Formula & Space group & observed & Theory & Result \\
\hline
CdSe2O5 & C2/c & - & a hybrid's calculation of manganese's light (HSE06 ΔSCF on r2SCAN+U's structure, scaled to measurement) & energy of Mn²⁺'s emission 1.91 eV \\
Ti/AlP(2 ML)/Si(110) & - & - & LDA & electron barrier 1.12 eV; log10 of the density of mid-gap states 13.68 per eV and cm²; work of separation 2.37 J/m² \\
CdI2-type nickel ditelluride & - & formation enthalpy -21 kcal/mol, or -0.304 eV/atom (298 K) & r2SCAN+rVV10 & formation energy -0.24 eV/atom \\
negatively charged NV center in diamond at a strain of (+1.5%, −0.5%, 0%) and a ¹³C abundance of 1.45% & - & - & PBE (216 sites) and PyCCE & contact coupling a of ¹³C at C1 112 MHz; nuclear memories per centre 0.514; Ramsey time T2* 1.08 µs \\
CaLa2H8 & P-3m1 & - & r²SCAN & formation energy -0.65 eV/atom \\
Be-doped cubic BN (10^18 cm⁻³) grown at 1700 °C with an anion share of 1 & - & - & r2SCAN & log10 of the holes per cm³ 17.38; acceptor level 0.174 eV; supersaturation -1.40 eV \\
ThNiCu & P-6m2 & - & r²SCAN & formation energy -0.28 eV/atom \\
NdTe2Se & Cmcm & volume 28.31 Å³/atom (diffraction) & rev-vdW-DF2 & volume 29.0 Å³/atom \\
HfPt3 & P6_3/mmc & - & r²SCAN & net magnetic moment 0.00 μB/atom \\
impurity atom of phosphorus in the Al4Ga32N36 lattice & - & - & HSE06 multiphonon capture (equal parabolas, linear coupling) plus radiative capture & log10 of the hole capture coefficient -5.65 cm³/s \\
CaFe2O4-type NaScHfO4 & - & - & r²SCAN & formation energy -3.39 eV/atom \\
Th3Si & Pm-3m & - & GGA-PBE & net magnetic moment 0.00 μB/atom \\